## ordered Zn0.4Cd0.6S0.2Se0.8 (Imm2, No. 44)
DFT (LDA) results
theoretical band gap: 0.56 eV

## ordered Al0.25In0.25Ga0.5As0.75Sb0.25 (Amm2, No. 38), (001) plane strained biaxially by +3%
r2SCAN+SOC results
energy relative to the unstrained structure: 13.26 meV/atom
mean in-plane normal stress in the tension-positive convention: 2.653 GPa

## KNaSrSn (F-43m, No. 216)
PET-OMat-S (machine-learned potential) results
remark: without LO-TO splitting
highest phonon wavenumber at q = 0 (without LO–TO splitting): 136 cm-1

## MgNiO2 (P4/mmm)
DFT (LDA) results
DOS near EF (about ±0.4 eV): 0.417 states/eV per atom
largest local magnetic moment (spin contribution): 0.000 μ_B

## TiIrCu (Cmcm), at 7.5 GPa
DFT-HSE06 results
DOS near EF (about ±0.2 eV): 0.180 states/eV per atom

## PdNiP (P-62m, No. 189)
optPBE-vdW results
average volume per atom: 13.0 A^3/atom

## YNi2Ga (R-3m, No. 166)
DFT-PBEsol results
room-temperature resistivity: 12.7 uOhm cm

## NbNiCu2 (P4mm)
DFT-HSE06 results
frequency of the lowest Γ-point optical mode (negative values denote imaginary frequencies): 138.6 cm-1

## Cu3Zn (Pmm2, No. 25)
HSEsol results
theoretical band gap: 0.00 eV

## Y3PSe2 (P-3m1, No. 164)
DFT-PBEsol results
theoretical band gap: 0.00 eV

## ScHfIrPd (F-43m)
DFT-HSE06 results
frequency of the lowest Γ-point optical mode (negative values denote imaginary frequencies): 84.31 cm-1

## Sc2TiN3 (Immm)
DFT-r2SCAN results
mass per unit volume: 4.683 g/cc
average distance from each atom to its closest neighbor: 2.171 Å
lattice parameter a: 3.100 Å
lattice constant b: 4.401 Å
unit-cell parameter c: 9.346 Å
mean distance between the titanium site and the 6 closest atoms: 2.163 Å

## CsK2I3 (P-3m1, No. 164)
DFT-HSE06 results
remark: without LO-TO splitting
highest phonon wavenumber at q = 0 (without LO–TO splitting): 119 cm-1

## MgTiO3 (C2/m, No. 12)
DFT-r2SCAN results
mass per unit volume: 3.473 g/cc
average distance from each atom to its closest neighbor: 1.853 Å
lattice parameter a: 12.78 Å
lattice constant b: 3.166 Å
unit-cell parameter c: 5.807 Å
lattice angle β of the conventional cell: 101.9 °
experiment: MgTiO3 (R-3): density 3.85 g/cm³

## Ag2ScF5 (Immm, No. 71), under 3 GPa
N12 results
mean high-frequency relative permittivity: 2.902
orientationally averaged refractive index in the long-wavelength limit: 1.704

## TiBrCl2 (P1)
r2SCAN+D3(BJ) results
average volume per atom: 24.9 A^3/atom

## AgCuHgSiS4 (I-4)
DFT-HSE06 results
remark: doubtful
directional harmonic mean hole mass ⟨1/mh*⟩⁻¹: 0.502 mₑ

## Zr2V3Al (R-3m, No. 166)
DFT-HSE06 results
DOS near EF (about ±0.2 eV): 1.261 states/eV per atom

## tetragonal Ag2CdI4 (I-42m, No. 121), (100) plane strained biaxially by -2.4%
HISS results
theoretical minimum direct band gap: 3.348 eV
energy relative to the unstrained structure: 2.121 meV/atom
mean in-plane normal stress in the tension-positive convention: -0.372 GPa

## InSbO4 (C2/m, No. 12)
DFT-HSE06 results
theoretical band gap: 2.67 eV

## Mg2CdN2 (I4/mmm, No. 139)
rev-vdW-DF2 results
DOS near EF (about ±0.2 eV): 0.208 states/eV per atom

## Cs3Au2Br (Immm), at 1 GPa
DFT-HSE06 results
remark: without LO-TO splitting
highest phonon wavenumber at q = 0 (without LO–TO splitting): 82 cm-1

## AgCu2Sn2 (P-6m2, No. 187)
DFT-r2SCAN results
ρλ along the c-axis: 11.68 10⁻¹⁶ Ω m²

## PbAt2 (P63mc, No. 186), under uniaxial strain of -1.2% in the [11-20] direction
DFT-HSE06 results
theoretical band gap: 2.11 eV

## RbCl2 (I4/mmm, No. 139), in the unit cell of CsCl2
DFT-PBEsol results
static dielectric constant ε0: 10.1

## Ba2Hg (I4/mmm, No. 139)
DFT-r2SCAN results
mass per unit volume: 5.754 g/cc
average distance from each atom to its closest neighbor: 3.566 Å
lattice parameter a: 4.222 Å
unit-cell parameter c: 15.38 Å
mean distance between the mercury site and the 8 closest atoms: 3.566 Å
experiment: a = 4.2, c = 15.19 Å (diffraction)

## HInSe2 (R3m, No. 160)
rSCAN results
remark: doubtful: it includes the strain energy of another functional's geometry
formation energy per atom: -0.38 eV per atom

## CaCdOS (P63mc)
AM05 results
average electron effective mass: 0.25 mₑ

## LuCuO2 (P63/mmc, No. 194), (10-10) plane strained biaxially by -0.5%
r2SCAN+D3(BJ)-ATM results
frequency of the lowest Γ-point optical mode (negative values denote imaginary frequencies): 25.98 cm-1
mean high-frequency relative permittivity: 4.830
orientationally averaged refractive index in the long-wavelength limit: 2.198

## MnAu4 (C2/m)
PBEsol+SOC results
remark: not the ground state
DOS near EF (about ±0.4 eV): 0.398 states/eV per atom
largest local magnetic moment (spin contribution): 3.908 μ_B
max. abs. orbital moment on a single atom: 0.016 μ_B
experiment: MnAu4 (I4/m): ordered moment 4.15 μB (for Mn, ordered alloy)

## Zr3Rh (Pm-3n, No. 223)
TM results
DOS near EF (about ±0.2 eV): 1.306 states/eV per atom

## Na2CdOTe (P4/mmm, No. 123)
vdW-DF2 results
reflectivity at 589 nm: 27.56 %
n at 589 nm: 2.872
optical extinction coefficient at a wavelength of 589 nm: 0.932
n at 193 nm: 1.504
optical extinction coefficient at a wavelength of 193 nm: 1.311